Computed values

When tetragonal LaCePt₈In₂ (space group P4̄m2, tetragonal) is calculated with r2SCAN+rVV10, the volume is 18.5 Å³ per atom. We ran hybrid DFT (HSE06) on monoclinic Sr₆Te₅Se (space group C2/m, monoclinic) and found that its volume is 36.4 Å³ per atom. When tetragonal Pd₂ZnIn₂ (space group P4/mbm, tetragonal) is calculated with PET-OMAD-S (machine-learned potential) (remark: doubtful: it relaxed to a cell whose proportions differ from the given one's by over 8%), the volume is 17.7 Å³ per atom. We ran DFT (r2SCAN) on cubic Mg₆Si₂N (space group Fm3̄m, cubic) and found that its volume is 16.8 Å³ per atom. When monoclinic Ba₂AlInSn₂H₂ (space group Pm, monoclinic) is calculated with DFT (r2SCAN), the volume is 25.6 Å³ per atom. When monoclinic Ti₄Nb₂Ni₉ (space group Cm, monoclinic) is calculated with r2SCAN+rVV10, the volume is 12.7 Å³ per atom. We ran DFT (PBEsol) on monoclinic Cd₂ZnS₂Te (space group Cm, monoclinic) and found that its volume is 25.4 Å³ per atom. We ran PET-OMat-S (machine-learned potential) on Sc2SiS (space group R-3m) and found that its volume is 19.1 Å³ per atom. When monoclinic In₃Al₂Ga₂P₂As₅ (space group Cm, monoclinic) is calculated with hybrid DFT (HSE06), the volume is 24.4 Å³ per atom. When orthorhombic RuBiPb (space group Fdd2, orthorhombic) is calculated with PET-MAD-S 1.6 (machine-learned potential), the volume is 24.1 Å³ per atom. We ran PET-OMat-S (machine-learned potential) on monoclinic CrPd₃Au (space group C2/c, monoclinic) (remark: not the ground state) and found that its volume is 15.6 Å³ per atom. When monoclinic Y₄Ru₄Ga (space group C2/m, monoclinic) is calculated with DFT (r2SCAN), the volume is 21.3 Å³ per atom. When rhombohedral BaAu₃Si (space group R3m, rhombohedral) is calculated with DFT (r2SCAN), the volume is 23.3 Å³ per atom. When Sc3RhNi2Si2Ge (space group Pm) is calculated with DFT (r2SCAN), the volume is 15.3 Å³ per atom. When orthorhombic V₆CrRu₅ (space group Immm, orthorhombic) is calculated with DFT (PBEsol), the volume is 12.9 Å³ per atom. We ran rev-vdW-DF2 on monoclinic ordered In₀.₆₂₅Ga₀.₃₇₅S (space group Cm, monoclinic) and found that its volume is 24.6 Å³ per atom. When AlIn3O4 (space group Amm2) is calculated with hybrid DFT (HSE06), the volume is 16.7 Å³ per atom. We ran GAM on tetragonal Ti₂PtSi₂ (space group P4/mbm, tetragonal) and found that its volume is 14.0 Å³ per atom. When tetragonal Pd₄Te (space group P4̄2₁c, tetragonal) is calculated with rev-vdW-DF2, the volume is 17.2 Å³ per atom. When tetragonal BaPbCl₄ (space group P4/mmm, tetragonal) is calculated with DFT (PBEsol), the volume is 29.5 Å³ per atom. When hexagonal Mg₂Ga (space group P6₃/mmc, hexagonal) is calculated with r2SCAN+D4, the volume is 20.1 Å³ per atom. In the lab, Mg2Ga (P-62c) shows a volume of 20.15 Å³/atom (diffraction). When monoclinic Sn₅CdTeSe₅ (space group Cm, monoclinic) is calculated with PET-MAD-S 1.6 (machine-learned potential), the volume is 28.1 Å³ per atom. When KIBr (space group C2/m) is calculated with WC, the volume is 44.6 Å³ per atom. We ran PET-OMat-S+D3(BJ) (machine-learned potential) on tetragonal Na₂BaSiSe₄ (space group I4̄2m, tetragonal) and found that its volume is 27.4 Å³ per atom. When rhombohedral La₄MgIn₃ (space group R3̄m, rhombohedral) is calculated with DFT (r2SCAN), the volume is 31.2 Å³ per atom. When trigonal WAlN₂ (space group P3m1, trigonal) is calculated with r2SCAN+D3(BJ), the volume is 11.0 Å³ per atom. When ZrTi2Pt4Si4 (space group Imm2) is calculated with HISS, the volume is 15.3 Å³ per atom. When tetragonal MnAl₃ (space group P4₂/mnm, tetragonal) is calculated with PET-OMat-S (machine-learned potential), the volume is 16.2 Å³ per atom. When tetragonal CsNiC₂N₂Br (space group I4/mmm, tetragonal) is calculated with DFT (PBEsol), the volume is 20.0 Å³ per atom. We ran MS1 on orthorhombic Cs₂AsPS₆ (space group Imm2, orthorhombic) and found that its volume is 34.5 Å³ per atom. We ran DFT (PBEsol) on trigonal Rb₂LiRhBr₆ (space group P3̄m1, trigonal) and found that its volume is 29.3 Å³ per atom. We ran PET-OMat-S (machine-learned potential) on hexagonal Y₃IrNi₂Al₃ (space group P6̄2m, hexagonal) and found that its volume is 18.7 Å³ per atom.